Calculated properties

Q: What does r2SCAN give for Cu2Mg (No. 227)?
A: The bulk modulus K is 104 GPa.
Experiment gives it a bulk modulus of 89.4 GPa (Voigt average from measured stiffnesses).

Task: estimate the PBEsol result for ordered Zr2.5Ti0.5O (No. 17).
Answer: total magnetic moment per atom 0.0 Bohr magnetons per atom

Q: What does HSE06 give for BiTeI (No. 62)?
A: The theoretical energy band gap is 1.6 eV.
When BiTeI (P3m1) is measured, the band gap is 0.38 eV.

Task: estimate the r2SCAN+U+rVV10 result for VMnPb2O6 (No. 8).
Answer: theoretical Eg (direct) 1.13 eV

Q: What does PBE give for YB3C3 (No. 51)?
A: The total magnetic moment per atom is 0.0 Bohr magnetons per atom.

Task: estimate the HSE06 result for m-ZrLi2O3.
Answer: E_f -2.8 eV atom⁻¹
In experiments on ZrLi2O3 (C2/c), the formation enthalpy is -1777 kJ/mol (298.15 K, isoperibol solution calorimetry).

Q: What does r2SCAN+rVV10 give for CoNaF3 (No. 62)?
A: The E_f is -2.6 eV atom⁻¹.

Q: What does r2SCAN give for Na11O4N (No. 87)?
A: The volume per atom is 14 Å³ per atom.